First-principles data

When CsLi2Cl2I [P21/m] is calculated with r²SCAN+SOC, the atomic volume is 32 Å³/atom.
When In2Se [P-3m1] (-1% biaxial strain in the (11-20) plane) is calculated with LDA (remark: without LO-TO splitting), the highest optical phonon frequency at Γ is 140 cm^-1.
When orthorhombic TiZrSi2 [#31] is calculated with r²SCAN, the atomic volume is 16 Å³/atom.
We ran DSH on trigonal YKS2 [#164] (fixed KBiS2 cell) and found that its calculated minimum vertical band gap is 4.969 eV.
We ran r²SCAN on rhombohedral GaInO3 [#161] ((0001)-plane biaxial strain: -0.75%) and found that its a-axis lattice constant is 5.213 Å, its c lattice constant is 13.89 Å, its crystallographic density Dx is 7.087 g/cm3, its nearest-neighbor distance averaged over all atoms is 1.967 Å, its shortest center-to-vertex distance in the O coordination polyhedron is 1.932 Å and its distance from oxygen to the furthest atom in its first coordination sphere is 2.242 Å.
When Pb4SnTe5 [I4/mmm] is calculated with BLYP, the atomic volume is 38 Å³/atom.
When cubic Ag4AlTa [#216] is calculated with r²SCAN, the frequency of the lowest Γ-point optical mode (negative values denote imaginary frequencies) is -69.25 cm^-1.
We ran MS-PBEl on wurtzite ZnS and found that its atomic volume is 20 Å³/atom. When ZnS (P63mc) is measured, the volume is 19.81 Å³/atom (diffraction).